Crystal & Space group & Functional & Result & experiment \\
\hline
CuHg$_{2}$InSe$_{4}$ & I-42m, No. 121 & HSE06 & computed minimum direct band gap 0.22 eV; computed electronic band gap E$_{g}$ with SOC included 0.13 eV & - \\
ZnGa$_{2}$Se$_{4}$ (zinc gallium selenide) & P-42m, No. 111 & r²SCAN & computed minimum direct band gap 1.68 eV & ZnGa2Se4 (defective stannite, I-42m): band gap = 2.32 eV (single crystal, 298 K, optical absorption) \\
Y$_{3}$U$_{2}$O$_{10}$ & C2/m, No. 12 & HSE06 & computed minimum direct band gap 1.77 eV & - \\
MgCdBr4 & R-3m & HSE06 & computed minimum direct band gap 4.51 eV; theoretical density 3.92 g/cm3; energy above the convex hull of competing phases 6 meV/atom & - \\
zincospiroffite (Zn$_{2}$Te$_{3}$O$_{8}$) & - & HSE06 & computed minimum direct band gap 4.83 eV; theoretical density 5.41 g/cm3; energy above the convex hull of competing phases -11 meV/atom & - \\
CsAsTe$_{2}$ & P2$_{1}$/c, No. 14 & HSE06 & computed minimum direct band gap 1.16 eV & - \\
Ac$_{3}$CoO$_{6}$ & Cmc2$_{1}$, No. 36 & HSE06 & computed minimum direct band gap 3.26 eV & - \\
Cu2GeTe2Se & Cc & HSE06 & computed minimum direct band gap 0.27 eV; computed electronic band gap E$_{g}$ with SOC included 0.06 eV & - \\
Sr2(O2)F2 & C2/m & HSE06 & computed minimum direct band gap 5.34 eV & - \\
RbPaO3 & Pm-3m & HSE06 & computed minimum direct band gap 5.23 eV; computed electronic band gap E$_{g}$ with SOC included 4.23 eV & - \\
NaYS$_{4}$ & P4/nbm, No. 125 & HSE06 & computed minimum direct band gap 2.62 eV; computed electronic band gap E$_{g}$ with SOC included 1.92 eV & - \\
Rb$_{2}$MgZnF$_{6}$ & Fm-3m, No. 225 & HSE06 & computed minimum direct band gap 8.25 eV; computed electronic band gap E$_{g}$ with SOC included 8.24 eV & - \\
Na3GdI3Br3 & R3 & HSE06 & computed minimum direct band gap 4.36 eV & - \\
cubic titanium disulfide & - & r2SCANh & computed minimum direct band gap 0.27 eV; theoretical density 3.15 g/cm3; energy above the convex hull of competing phases 19 meV/atom & TiS2 (P-3m1): density = 3.22 g/cm³ (293 K) \\
Rb$_{5}$YO$_{4}$ & Pmmn, No. 59 & HSE06 & computed minimum direct band gap 3.11 eV & - \\
LiBeAs & P4/nmm, No. 129 & HSE06 & computed minimum direct band gap 1.92 eV; computed electronic band gap E$_{g}$ with SOC included 1.48 eV & - \\